Calculations on Ce2O2S (P-3m1) (same cell size and shape as Sm2O2S) with DFT-HSE06 yield a largest spin moment on one atom of 0.893 μB.
Calculations on Ba2HoSbO6 (Fm-3m) (-4.5% biaxial strain in the (001) plane) with PBE0-1/3 (remark: not the ground state) yield a largest spin moment on one atom of 3.945 μB.
Calculations on Ba2SrRuSe6 (I4/m) with DFT-HSE06 yield a largest spin moment on one atom of 0.002 μB.
With vdW-DF-cx, we obtain for HfV2MoO6 (R3) (remark: doubtful) a largest spin moment on one atom of 1.862 μB.
With r²SCAN+SOC, we obtain for MgVO3 (Cmcm) a largest spin moment on one atom of 1.018 μB and a largest orbital moment on one atom, in size of 0.010 μB.
With DFT (LDA), we obtain for vanadium(IV) sulfide (VS2) (P6_3/mmc) a largest spin moment on one atom of 0.000 μB.
With DFT-r2SCAN, we obtain for RbOsF6 (R-3) (same cell size and shape as KOsF6) a largest spin moment on one atom of 1.668 μB.
With DFT (LDA), we obtain for HfVI6 (P-31m) (remark: not the ground state) a largest spin moment on one atom of 2.274 μB.
Calculations on YbMn2Sb2 (P-3m1) with vdW-DF2 (remark: 4f moments left out) yield a largest spin moment on one atom of 3.813 μB. When it is measured, the ordered moment is 3.6 μB (for Mn, give or take 0.1, by neutron diffraction).
Calculations on RuAgBi2O6 (R3) with HSEsol yield a largest spin moment on one atom of 1.680 μB.
Calculations on Ba2LaRuO6 (R-3) with r²SCAN+SOC (remark: not the ground state) yield a largest spin moment on one atom of 2.079 μB and a largest orbital moment on one atom, in size of 0.024 μB. As measured, Ba2LaRuO6 (P-1) has an ordered moment of 1.96 μB (powder, for Ru, neutron diffraction).
Calculations on stannite-type CuMn2InSe4 (I-42m) (-2.25% biaxial strain in the (001) plane, other dimensions held) with r²SCAN+rVV10 yield a largest spin moment on one atom of 4.259 μB, an energy relative to the unstrained cell of 10.02 meV/atom and a mean in-plane stress, positive in tension of -3.067 GPa.
Calculations on MnPdO4 (P-1) with TASK yield a largest spin moment on one atom of 3.114 μB.
With PBE0, we obtain for Cs2NiBr5 (I4mm) a largest spin moment on one atom of 1.014 μB.
Calculations on Sr2Mn2OTe2F2 (I4/mmm) (uniaxial ε_[110] = -1.5%, ε_⊥ = 0) with DFT-PBEsol yield a largest spin moment on one atom of 3.715 μB, an energy relative to the unstrained cell of 1.398 meV/atom and a uniaxial stress, positive in tension of -1.671 GPa.
With DFT-r2SCAN, we obtain for NaMnCl3 (R-3) (+3% biaxial strain in the (11-20) plane, other dimensions held) a largest spin moment on one atom of 4.593 μB, an energy relative to the unstrained cell of 8.316 meV/atom and a mean in-plane stress, positive in tension of 1.775 GPa.